At the r2SCAN level, Zn2SiO4 [Pbam] shows a CBM effective mass of 0.30 mₑ. According to r2SCAN, CaRuNiO6 [P312] (with the lattice vectors of BaRuNiO6) (remark: without LO-TO splitting) has a top zone-centre optical mode of 654 cm^-1. At the mTASK level, K2Li2SnTe4 [Fmm2] (+3.6% biaxial strain in the (001) plane, other dimensions held) shows a theoretical band gap of 2.10 eV. At the SevenNet-l3i5 (machine-learned potential) level, Cs2NiBr5 [I4mm] shows a heat of formation of -1.11 eV/atom. According to PBEsol, zinc blende InN (-1.5% (110) biaxial strain) has a softest optical mode frequency at q = 0 (negative if unstable) of 461.2 cm^-1. At the PET-OMAD-S (machine-learned potential) level, In2Ga5P6Sb [R3m] (remark: without LO-TO splitting) shows a top zone-centre optical mode of 365 cm^-1. According to PET-OMAD-S (machine-learned potential), Al4BNP4 [R3m] has a Hill-averaged shear modulus GH of 51.19 GPa, an E_Hill of 131.7 GPa, a C11 of 163.9 GPa, a C12 of 63.81 GPa, a C13 of 59.53 GPa and a C33 of 240.5 GPa. According to r2SCAN, CaSnAs2 [I-42d] (remark: doubtful) has a static dielectric constant of 15.1. At the GFN1-xTB (tight binding) level, Be3CdSeTe3 [R3m] shows a compression modulus of 70 GPa. According to PBEsol, LaYV2O8 [I-4] (-2% biaxial strain in the (100) plane) has a static dielectric constant of 17.5. At the PBEsol level, MgTiN2 [R-3m] shows an atomic volume of 9.7 Å3/atom. According to MACE-MPA-0 (machine-learned potential), CoIr5 [P4/mmm] (remark: without LO-TO splitting) has a top zone-centre optical mode of 223 cm^-1. At the mBEEF level, Y4AsSb3 [Cmmm] shows a theoretical band gap of 0.00 eV. At the PBEsol level, Mo2VC [P63/mmc] shows a heat of formation of 0.04 eV/atom. According to DD-r²SCANH, β-InSe (+1% [1-100] uniaxial strain) has a theoretical band gap of 1.56 eV. In the lab, InSe (P63/mmc) shows a band gap of 1.34 eV (as the energy of the lowest free exciton, at 17 K, by optical absorption, on a single crystal). At the PBEsol level, In3Zn [Pm-3m] shows an atomic volume of 22.8 Å3/atom. At the HSE06 level, BaMgAu [P4/nmm] shows a C33 of 11.05 GPa, a C44 of 11.77 GPa, a Poisson's ratio (Voigt–Reuss–Hill average) of 0.235, a polycrystalline longitudinal sound velocity of 2.180 km/s, a polycrystalline shear wave velocity of 1.284 km/s and a Debye temperature from elastic constants of 133.2 K. According to PBEsol, VTaP2 [Imm2] has a heat of formation of -0.96 eV/atom. At the PBEsol level, Li2HfZn3 [P4/mmm] shows a compression modulus of 54 GPa. According to SevenNet-l3i5 (machine-learned potential), Mo2Rh [Fd-3m] (remark: without LO-TO splitting) has a top zone-centre optical mode of 359 cm^-1. At the r2SCAN level, GaGeO3 [P-31m] shows a static dielectric constant of 9.1. At the HSE06 level, CoSb2-type IrN2 (-1.2% [010] uniaxial strain) (remark: without LO-TO splitting) shows a top zone-centre optical mode of 984 cm^-1. At the MS1 level, Sr2La2Ag2SeS5 [Cm] shows a theoretical band gap of 1.45 eV. According to WC, ZnCo2Ga [Fm-3m] has a DOS within ~0.2 eV of EF of 0.580 states/eV per atom and an average electron speed at the Fermi level of 3.659 10⁵ m/s.